We ran r2SCAN+D4 on haydeeite (MgH6Cu3O6Cl2) and found that its highest spin magnetic moment among all atomic sites is 0.671 μ_B.

When the (100) facet of CrAsTe (Pca21) (12.6 Å film) is calculated with HSE06, the highest spin magnetic moment among all atomic sites is 3.334 μ_B.

When the calcium ruthenium oxide Ca2Ru3O8 (P1) is calculated with AM05 (remark: doubtful: the moment doesn't fit the electron count, so bands are partly filled on this k-mesh), the highest spin magnetic moment among all atomic sites is 1.047 μ_B.

When the potassium praseodymium sulfide KPrS2 (R-3m) is calculated with PBEsol+D3(BJ)+U+SOC, the highest spin magnetic moment among all atomic sites is 1.864 μ_B and the maximum on-site orbital magnetic moment (absolute value) is 2.240 μ_B.

When rhombohedral NdAl3B4O12 is calculated with PBEsol+SOC, the highest spin magnetic moment among all atomic sites is 2.772 μ_B and the maximum on-site orbital magnetic moment (absolute value) is 1.909 μ_B.

We ran r2SCAN+D3(BJ)-ATM on the Si_Bi defect in Na-Bi compound Na3Bi (P-3c1) (1 in 6) (remark: doubtful: differences from other cells or methods may come from unequal k-meshes, smearings or other settings) and found that its highest spin magnetic moment among all atomic sites is 0.404 μ_B.

We ran r2SCAN on the cesium gadolinium sulfide CsGdS2 (R-3m) and found that its highest spin magnetic moment among all atomic sites is 6.766 μ_B.

We ran r2SCAN on the (010) facet of iron bismuth fluoride FeBi2F8 (C2/m) (11.0 Å film) and found that its highest spin magnetic moment among all atomic sites is 3.531 μ_B.

We ran PBEsol on the (001) facet of thallium iron bromide TlFeBr4 (Pnna) (5.1 Å film) (remark: not the ground state) and found that its highest spin magnetic moment among all atomic sites is 3.642 μ_B.

When the Co_Fe defect in zirconium iron nitride Zr3FeN (Cmcm) (1 in 6) is calculated with PBEsol (remark: doubtful), the highest spin magnetic moment among all atomic sites is 0.229 μ_B.

We ran HSE06 on the titanium fluoride TiF3 (Pm-3m) and found that its highest spin magnetic moment among all atomic sites is 0.910 μ_B.

We ran mBJ on SrRuP2O8 (C2/m) and found that its highest spin magnetic moment among all atomic sites is 1.545 μ_B.

We ran HSE06 on the (110) surface of NiNbO4 (I41md) (9.3 Å film) and found that its highest spin magnetic moment among all atomic sites is 1.026 μ_B.

We ran mBEEF on the H_i^{0} defect in stillwellite-type SrBPO5 (24-atom cell) (remark: doubtful: differences from other cells or methods may come from unequal k-meshes, smearings or other settings) and found that its highest spin magnetic moment among all atomic sites is 0.378 μ_B.

When the barium vanadium oxide Ba3VO5 (I4/mcm) is calculated with r2SCAN, the highest spin magnetic moment among all atomic sites is 0.758 μ_B.

When the rubidium iridium oxide Rb4IrO4 (I4/m) is calculated with LDA (remark: not the ground state), the highest spin magnetic moment among all atomic sites is 1.529 μ_B.

We ran r2SCAN+rVV10 on honeycomb layered Na3SbCo2O6 and found that its highest spin magnetic moment among all atomic sites is 2.640 μ_B. When Na3SbCo2O6 (C2/m) is measured, the ordered moment is 1.79 μB (for Co, 1.5 K, neutron powder diffraction).

When the N_O defect (next to 1 Cd and 3 Zn) in cadmium zinc oxide CdZn5O6 (C222) (1 in 12) is calculated with PBEsol (remark: doubtful: two programs disagree under PBEsol), the highest spin magnetic moment among all atomic sites is 0.373 μ_B.

When the rubidium manganese fluoride Rb2MnF5 (P4/mmm) is calculated with LDA+U (remark: not the ground state), the highest spin magnetic moment among all atomic sites is 3.732 μ_B. In the lab, Rb2MnF5 (P4/mmm) shows an ordered moment of 3.3 μB (for Mn, neutron powder diffraction).

When CaSc4NiO8 (R3m) is calculated with EV93, the highest spin magnetic moment among all atomic sites is 1.587 μ_B.

When gamma-Ni2SiO4 is calculated with LDA+U, the highest spin magnetic moment among all atomic sites is 1.760 μ_B. Measurements on Ni2SiO4 (Pnma) find an ordered moment of 2.08 μB (for Ni, 2 K, neutron powder diffraction).

When the (110) facet of gallium vanadium oxide Ga2V2O7 (C2/m) (4.9 Å film) is calculated with r2SCAN+rVV10, the highest spin magnetic moment among all atomic sites is 0.824 μ_B.

When the Ru_Ge defect in orthorhombic perovskite ZnGeO3 (1 in 8) is calculated with r2SCAN (remark: doubtful: two programs disagree under PBEsol), the highest spin magnetic moment among all atomic sites is 1.250 μ_B.

We ran HSE06 on the vanadium hafnium sulfide VHf2S6 (P-31m) and found that its highest spin magnetic moment among all atomic sites is 1.072 μ_B.